First-principles data

compound; space group; theory; result; observed
σ-Ta2Al; P42/mnm; vdW-DF-cx; "lattice parameter a 9.862 Å; length of lattice vector c 5.171 Å"; a = 9.828, c = 5.232 Å (Nb2Al type)
cubic perovskite potassium trifluoromanganate; -; MS2; lattice parameter a 4.192 Å; a = 4.19 Å
MgIn2S4 (magnesium thioindate); No. 74; PBE; "lattice parameter a 7.721 Å; unit-cell edge length b 7.648 Å; length of lattice vector c 10.818 Å"; -
KSb; P21/c; MS2; "lattice parameter a 7.263 Å; unit-cell edge length b 6.961 Å; length of lattice vector c 13.498 Å; β 115.54 degrees"; a = 7.156, b = 6.917, c = 13.355 Å (diffraction, on the paper's own axes)
ZrCl4 (zirconium chloride); No. 13; PBEsol; "lattice parameter a 6.617 Å; unit-cell edge length b 7.773 Å; length of lattice vector c 6.213 Å; β 107.21 degrees"; a = 6.361, b = 7.407, c = 6.256 Å (X-ray diffraction, on the paper's own axes)
alpha-zirconium monosilicide; No. 62; BLYP; "lattice parameter a 7.134 Å; unit-cell edge length b 3.849 Å; length of lattice vector c 5.386 Å"; a = 6.968, b = 3.778, c = 5.291 Å (diffraction, on the paper's own axes)
ZrI3 (zirconium(III) iodide); No. 59; vdW-DF2; "lattice parameter a 6.882 Å; unit-cell edge length b 13.136 Å; length of lattice vector c 7.595 Å"; a = 6.679, b = 12.594, c = 7.292 Å (293 K, diffraction, on the paper's own axes)
monticellite (calcium magnesium orthosilicate); -; r²SCAN+D3; "lattice parameter a 11.031 Å; unit-cell edge length b 6.342 Å; length of lattice vector c 4.799 Å"; a = 11.11, b = 6.389, c = 4.828 Å (diffraction, on the paper's own axes)